DFT results

When the (100) surface of SnSiO4 [P-421m] (6.7 Å film) is calculated with PBEsol, the surface formation energy is 1.07 J/m².
When the (11-20) face of hexagonal diamond Si [P6_3/mmc] (9.6-Å-thick slab passivated with hydrogen) is calculated with HSE06@PBE, the calculated bandgap energy is 1.95 eV. Measurements on bulk Si (4-layer polytype, P63/mmc) find a band gap of 1.2 eV (optical transmission).
When ordered W0.5Mo0.5N [Pmm2] is calculated with PBEsol, the D(E) averaged from about 0.4 eV below to about 0.4 eV above EF is 0.520 states/eV per atom.
We ran optB88-vdW on the (010) face of InSc5N6 [C2/m] (thickness t = 14.5 Å) and found that its ionisation energy is 3.94 eV.
When the (010) face of ordered Hf0.5Ti0.5O2 [Pc] (thickness t = 9.9 Å) is calculated with PBEsol, the E_vac − E_CBM is 4.25 eV.
When Hf3C2N [I4/mmm] is calculated with PBE, the calculated bandgap energy is 0.00 eV.
When W substituting for Ta in Ta2O5 [Pbam] (1 in 8) is calculated with HSE06 (remark: doubtful), the net spin magnetisation per cell is 0.500 μB and the maximum atom-resolved spin moment is 0.295 μB.
When a neutral Co vacancy (next to 8 Co and 4 Pt) in FeCo6Pt [P4/mmm] (32-atom cell) is calculated with PBEsol, the D(E) averaged from about 0.4 eV below to about 0.4 eV above EF is 1.211 states/eV per atom, the spin polarization around the Fermi energy is -51.11 %, the net spin magnetisation per cell is 49.5 μB and the maximum atom-resolved spin moment is 2.507 μB.
We ran PBEsol on a neutral Ga vacancy in alpha-Ga2O3 [R-3c] (40-atom cell) and found that its net spin magnetisation per cell is 3 μB and its maximum atom-resolved spin moment is 0.385 μB.
When the (110) face of Al7Co [P2/m] (thickness t = 4.8 Å) is calculated with r²SCAN (remark: doubtful), the D(E) averaged from about 0.2 eV below to about 0.2 eV above EF is 0.334 states/eV per atom.
When Si6ON7 [P1] (middle pair) is calculated with PBEsol (remark: doubtful: it includes the strain energy of another functional's geometry), the pair binding energy (negative = bound) is -1.193 eV.
We ran HSEsol on a 2D sheet of BiSb3SeS3Te2 (remark: doubtful) and found that its ionisation energy is 6.21 eV.
We ran PBEsol on Se substituting for Br in Ag2BrI [R3m] (1 in 7) and found that its a-axis length is 4.448 Å, its lattice parameter c is 21.59 Å, its average nearest-neighbor distance at the 4-coordinate dopant site is 2.507 Å and its lattice volume change on a per-atom basis is -1.163 %.
We ran PBE on Si substituting for Al in Al2Cu [P-3m1] (1 in 18) and found that its D(E) averaged from about 0.4 eV below to about 0.4 eV above EF is 0.272 states/eV per atom.
When Sn3Ge2SiN8 [Pm] is calculated with LDA (remark: doubtful: it includes the strain energy of another functional's geometry), the formation energy from the elements is -0.25 eV atom⁻¹.
We ran PBEsol on the (110) face of Pt2Nb [Immm] (thickness t = 9.1 Å) and found that its work function is 4.88 eV.
When the (11-20) face of wurtzite AlSb [P6_3mc] (thickness t = 6.6 Å) is calculated with HSE06@PBE, the calculated bandgap energy is 1.11 eV. Experiment gives bulk AlSb (F-43m) a band gap of 1.63 eV (300 K).
When the (110) face of CsCl-type CsI (thickness t = 9.6 Å) is calculated with RPBE+D3(BJ), the calculated lowest direct bandgap is 3.519 eV. In experiments on bulk CsI (Pm-3m), the band gap is 6.2 eV.
When the (001) face of B31 NiSi (thickness t = 11.0 Å) is calculated with RPBE, the D(E) averaged from about 0.2 eV below to about 0.2 eV above EF is 0.375 states/eV per atom.
We ran PET-OMat-S (machine-learned potential) on Sb substituting for Se in PtSe [P42/mmc] (1 in 16) and found that its substitutional energy is 0.75 eV.
We ran PBE on WMoAl6 [P-1] and found that its a-axis length is 3.683 Å, its cell length b is 4.969 Å, its lattice parameter c is 7.508 Å, its crystal density is 6.008 g/cm^3, its mean NN distance is 2.709 Å and its mean nearest-neighbour (NN) distance of tungsten for a coordination number of 12 is 2.790 Å.
When the (110) surface of B2 NiAl [Pm-3m] (18.2 Å film) is calculated with PBE, the work function is 4.75 eV. In the lab, it shows a work function of 4.81 eV (CsCl structure (B2), (110) face, photoemission low-energy cutoff).
When a film, in (110) orientation, of TlI (≈15-Å-thick layer) is calculated with WC, the E_vac − E_CBM is 3.95 eV.
When Tl2Y6SiC [Fm-3m] is calculated with vdW-DF-cx, the cell volume per atom is 26.4 Å^3/atom.